First-principles data

formula & space group & observed & theory & remark & result \\
\hline
rhombohedral Ba3N2 (tribarium dinitride) & R-3c, No. 167 & - & DFT-r2SCAN & - & shear modulus 11 GPa; Young's modulus 30 GPa \\
rhombohedral ordered Hg0.2Cd0.8S & R3m, No. 160 & - & r2SCAN+rVV10 & - & net moment 0.00 μB/atom \\
SrH(OH) & P21/m & - & DFT-r2SCAN & - & bulk modulus 34 GPa \\
monoclinic (HI)(I2) & P21/c, No. 14 & - & DFT-HSE06 & - & calculated band gap 2.32 eV \\
hexagonal yttrium iron antimonide Y6FeSb2 & P-62m, No. 189 & volume 26.85 Å³/atom (diffraction) & DFT-r2SCAN & - & volume 27.6 Å³/atom \\
B2 DyMg & - & - & DFT-r2SCAN & 4f moments left out & net moment 0.00 μB/atom \\
tetragonal thallium molybdenum chloride Tl2MoCl6 & I4/mmm, No. 139 & - & DFT-r2SCAN & - & energy of formation -1.23 eV/atom \\
triclinic Ti2O(PO4)2·2H2O & P-1, No. 2 & - & DFT-r2SCAN & - & energy of formation -2.29 eV/atom \\
orthorhombic scandium aluminum telluride ScAlTe3 & Cmc21, No. 36 & - & r2SCAN+rVV10 & - & density 4.81 g/cm³; energy above competing phases 1 meV/atom; cohesive energy 4.08 eV/atom \\
tetragonal Al2GeTe & I-42d, No. 122 & - & the relaxation of a second structure type (r2SCAN+rVV10) & - & calculated change of the functional's gap to the α-NaFeO2-type form -1.30 eV; change of volume to the α-NaFeO2-type form -20.6 % \\
cubic intermetallic Pu3Al & Pm-3m, No. 221 & - & DFT-r2SCAN & - & shear modulus 40 GPa; Young's modulus 97 GPa \\
tetragonal YIn(PO4)2 & I-4m2, No. 119 & - & DFT-r2SCAN & - & net moment 0.00 μB/atom \\
monoclinic calcium vanadium oxide Ca5VO6 & C2/m, No. 12 & - & DFT-HSE06 & - & volume 13.1 Å³/atom \\
CuAu-ordered Ga0.5Al0.5As & - & - & DFT-r2SCAN & - & density 4.48 g/cm³; energy above competing phases 4 meV/atom; cohesive energy 3.58 eV/atom \\
monoclinic Ag2CdGeTe2Se2 & C2, No. 5 & - & HSE06, with r2SCAN's spin-orbit correction & - & calculated band gap in the cell 0.69 eV \\
tetragonal intermetallic FeCo4 (100) & I4/m, No. 87 & - & DFT-r2SCAN & - & work function 4.31 eV \\
triclinic As16S17 & P1, No. 1 & - & HSE06+D3 & - & volume 24.1 Å³/atom \\
orthorhombic magnesium cadmium sulfide MgCd2S3 (100) & Cmc21, No. 36 & - & DFT-r2SCAN & - & surface energy 0.45 J/m2 \\
orthorhombic praseodymium palladium silicide PrPd2Si & Pnma, No. 62 & - & DFT-r2SCAN & - & bulk modulus 122 GPa \\
Sr2CoTeO6 & P21/c & - & r2SCAN+U & - & energy of formation -2.24 eV/atom \\
wolframite nickel tungsten oxide & - & volume 10.65 Å³/atom (diffraction) & DFT-HSE06 & - & volume 10.7 Å³/atom \\
orthorhombic hafnium titanium nitride HfTi2N2 & Immm, No. 71 & - & PBEsol+DMFT at 600 K with a fixed double counting, paramagnetic & - & paramagnet's gap by DMFT 0.0 eV; mass enhancement by DMFT 1.20; electronic heat capacity coefficient γ by DMFT, per formula unit 5.7 mJ/(mol K²); instantaneous local moment by DMFT 1.526 μB; lasting local moment by DMFT 0.10 μB \\
orthorhombic ZnSnAsP & I212121, No. 24 & - & r2SCAN+rVV10 & - & energy of formation -0.25 eV/atom \\
orthorhombic barium magnesium sulfide BaMg2S3 & Immm, No. 71 & - & the RPA on formation and cohesion (on r2SCAN's orbitals) & - & cohesive energy by the RPA 4.08 eV per atom; formation energy by the RPA -1.95 eV per atom \\
cubic intermetallic Pt7Cu & Fm-3m, No. 225 & volume 14.77 Å³/atom (diffraction) & the RPA on the volume (on r2SCAN's orbitals) & - & volume by the RPA 14.90 Å³ per atom \\
rozenite (FeSO4·4H2O) & - & - & r2SCAN+U+rVV10 & - & bulk modulus 39 GPa \\
tetragonal intermetallic TiMnPt2 & P4/mmm, No. 123 & - & DFT-r2SCAN & - & net moment 0.73 μB/atom \\
cubic intermetallic Mn2VAl (331) & Fm-3m, No. 225 & - & DFT-r2SCAN & - & work function 3.97 eV \\
cubic potassium zinc trifluoride & - & - & DFT-r2SCAN & - & energy of formation -2.84 eV/atom \\
tetragonal ZnAl2GeN4 & I-42m, No. 121 & - & DFT-r2SCAN & - & bulk modulus 200 GPa \\
hexagonal intermetallic Zr2TcAl3 & P63/mmc, No. 194 & - & DFT-r2SCAN & - & volume 17.4 Å³/atom \\
Mg2NiH4 & C2/c & density 2.72 g/cm³ & DFT-r2SCAN & - & density 2.78 g/cm³; energy above competing phases -57 meV/atom; cohesive energy 2.78 eV/atom \\